Calculated properties

TiO2 (Pbca) by HSE06 => calculated min. direct gap 3.73 eV [experiment: TiO2 (anatase, I41/amd): smallest direct gap = 3.98 eV (experiment quoted from earlier work)]
In₂CaO₄ (Fd3̄m, cubic) by HSE06 => magnetization M 0.00 Bohr magnetons per atom
Mo₃Ni₂Cu₂O₁₂ (C2/c, monoclinic), element: Cu, temperature: 600, vacancies: 0 by PET-OMat corrected by r2SCAN+U, by classical dynamics (remark: an upper limit) => log₁₀ of the 600 K Cu self-diffusivity D* (defect-free lattice, may be an upper limit) -8.28 log₁₀ of cm²/s, log₁₀ σ_Cu (ionic, 600 K, perfect crystal, MD with DFT-corrected potential, value or upper limit) -3.74 S/cm
SnBa₈O₆ (Cmcm, orthorhombic) by r²SCAN => mass density 5.66 g/cc, signed distance to the hull of all other phases (positive above) 36 meV atom⁻¹, energy of cohesion 4.78 eV atom⁻¹, electronic density of states at the Fermi level N(EF) 0.20 per eV per atom
MgHgTe2 (I-42d) by G₀W₀@r2SCAN (with r2SCAN's spin-orbit coupling added) => calculated minimum direct band gap (G0W0+SOC) 1.68 eV, calculated difference between the direct and fundamental band gaps (G0W0+SOC) 0.00 eV
Al₄Rh₆CsAs₂ (P4/mmm, tetragonal) by r²SCAN => enthalpy of formation -0.92 eV atom⁻¹
Ti₃Y₂Rb₂O₁₀ (P2₁/c, monoclinic) by r²SCAN => calculated VBM–CBM gap 2.61 eV
Al₃Fe₃Nb₂ (R3̄m, rhombohedral) by r²SCAN => volume 14.3 Å^3/atom
Ta₇N₉ (C2/m, monoclinic) by r²SCAN => modulus of rigidity (G) 180 GPa, Young's modulus (Y) 453 GPa
SnSr₃Se₃S (R3m, rhombohedral) by r2SCAN+rVV10 => modulus of rigidity (G) 25 GPa, Young's modulus (Y) 63 GPa
Y2MgNiO6 (R-3) by r2SCAN+U => volume 10.6 Å^3/atom
CaSi₂O₅ (P1̄, triclinic) by r²SCAN => volume 10.3 Å^3/atom [experiment: CaSi2O5 (C2/c): volume = 10.00 Å³/atom (diffraction)]